How well do first-principles methods describe AgHgAsS3 (Cc)?

Density: calculated: PBE 5.616 g/cm³; r²SCAN+rVV10 6.05 g/cm³; HSE06 5.74 g/cm³; r²SCAN 5.85 g/cm³ | expt.: 6.11 g/cm³ (laffittite); 6.15 g/cm³ (laffittite, calculated from lattice parameters, X-ray)
Volume: calculated: LDA 20.61 Å³/atom; PET-MAD-S 1.6 (machine-learned potential) 22.8 Å³/atom; PET-OMAD-S (machine-learned potential) 21.5 Å³/atom; MACE-MPA-0 (machine-learned potential) 23.7 Å³/atom; optB88-vdW 23.02 Å³/atom; r²SCAN 22.67 Å³/atom; r²SCAN+rVV10 21.95 Å³/atom; PET-OMat-S (machine-learned potential) 23.61 Å³/atom; SevenNet-l3i5 (machine-learned potential) 23.86 Å³/atom; SevenNet-0 (machine-learned potential) 23.99 Å³/atom; PBEsol 21.49 Å³/atom; r²SCAN+D3(BJ) 21.94 Å³/atom; PBE 23.63 Å³/atom; HSE06 23.13 Å³/atom | expt.: 21.86 Å³/atom (diffraction)
Band gap: calculated: mBJ 1.78 eV; DD-RSH-CAM with spin-orbit coupling 2.19 eV; HSE06 2.08 eV; r²SCAN 1.48 eV; HSE06@PBE 2.03 eV; LAK 1.68 eV; TASK 1.79 eV; rVV10 1.21 eV; PBEsol 1.09 eV; PW91 1.18 eV; PBE+D3 1.18 eV; PBE 1.19 eV; r²SCAN+rVV10 1.42 eV; LDA 1.13 eV | expt.: 1.9 eV (optical gap, at an unstated temperature)